* IrBeAl in P-62m: PBE volume 12.8 Å^3/atom
* Cu2Sb in P4/nmm: r²SCAN volume 16.1 Å^3/atom [experimental value: volume 16.28 Å³/atom (diffraction)]
* PbSiO3 in Pcca: r²SCAN volume 13.7 Å^3/atom [experimental value: PbSiO3 (P2/c): volume 14.79 Å³/atom (diffraction)]
* Li3PS4 in Pmc21: r²SCAN volume 19.6 Å^3/atom
* Sc2FeIr3 in P-3m1: PBE volume 15.7 Å^3/atom
* Cs2TlF5 in C2/m: r²SCAN volume 20.9 Å^3/atom
* La2CdMnO6 in P21/c: PBE volume 13.3 Å^3/atom
* Fe3Rh in Fm-3m: r²SCAN volume 12.6 Å^3/atom
* Tl2MnO4 in C2/m: r2SCAN+rVV10 volume 16.3 Å^3/atom
* ThTi2N4 in Pnma: r²SCAN volume 11.8 Å^3/atom
* SnBr2 in Pnnm: r2SCAN+rVV10 volume 34.5 Å^3/atom
* Cs2S2O3·H2O in C2/m: r2SCAN+rVV10 volume 17.6 Å^3/atom
* Gd2O3 in Pnma: r²SCAN volume 13.5 Å^3/atom [experimental value: Gd2O3 (Ia-3): volume 15.70 Å³/atom (diffraction)]
* CsBH4S4 in Cc: r²SCAN volume 23.1 Å^3/atom
* MgHfO3 in R3c: vdW-DF-cx volume 11.4 Å^3/atom
* MoReRuB in Amm2: r²SCAN volume 12.3 Å^3/atom
* Ca2MnO3 in Pmmn: r2SCAN+U volume 12.8 Å^3/atom
* SrAg2SnSe4 in P3121: HSEsol volume 28.1 Å^3/atom
* ε-Cu3Sn in Pmmn: r²SCAN volume 14.0 Å^3/atom [experimental value: volume 14.05 Å³/atom (diffraction)]
* Cr2VO6 in C2/m: r2SCAN+U volume 9.7 Å^3/atom
* ilmenite-type LiTaO3 in R-3: r²SCAN volume 11.2 Å^3/atom [experimental value: LiTaO3 (R3c): volume 10.56 Å³/atom (diffraction)]
* Na3TaSe4 in I-43m: HSEsol volume 25.2 Å^3/atom
* LiOH·4H2O in P1: r2SCAN+D4 volume 6.7 Å^3/atom
* CsKPdAs2 in Cmcm: HSEsol volume 29.5 Å^3/atom